With r²SCAN, we obtain for Lu2SeF4 (#166) an average volume per atom of 13.6 Å³ per atom.
Calculations on the yttrium magnesium silicide YMgSi (#62) with PBE yield an average volume per atom of 21.6 Å³ per atom.
Calculations on the thorium manganese cobalt phosphide ThMnCoP2 (#139) with r²SCAN yield an average volume per atom of 16.0 Å³ per atom.
Calculations on Li2CaH4 (Cm) with r²SCAN yield an average volume per atom of 10.5 Å³ per atom.
Calculations on the strontium lutetium gallium oxide SrLuGaO4 (#62) with r²SCAN yield an average volume per atom of 15.3 Å³ per atom.
Calculations on magnesium peroxide (#140) with r2SCAN+rVV10 yield an average volume per atom of 8.5 Å³ per atom.
With r²SCAN, we obtain for CaCd2Fe(SO4)4 (#6) an average volume per atom of 12.2 Å³ per atom.
Calculations on Fe(CN)2 (C2/m) with r²SCAN yield an average volume per atom of 13.7 Å³ per atom.
With PBE, we obtain for the strontium chloride SrCl3 (#166) an average volume per atom of 25.1 Å³ per atom.
With r²SCAN, we obtain for the thallium silver fluoride TlAgF6 (#5) an average volume per atom of 14.9 Å³ per atom.
Calculations on Rb4CrO(CO3)2(HCO3) (#6) with r2SCAN+U yield an average volume per atom of 14.9 Å³ per atom.
With HSEsol, we obtain for the potassium aluminum telluride KAlTe2 (#140) an average volume per atom of 31.3 Å³ per atom.
With HSEsol, we obtain for the lithium gold sulfide Li3AuS2 (#72) an average volume per atom of 16.6 Å³ per atom. Experiment gives it a volume of 17.04 Å³/atom (153 K, diffraction).
With r2SCAN+D4, we obtain for N3S4Cl (P21/m) an average volume per atom of 21.7 Å³ per atom.
With r2SCAN+rVV10, we obtain for mercuric oxide (#63) an average volume per atom of 16.6 Å³ per atom. Experimentally, HgO (Imm2) has a volume of 16.13 Å³/atom (diffraction).
Calculations on samarium monotelluride (#225) with PBE yield an average volume per atom of 30.9 Å³ per atom.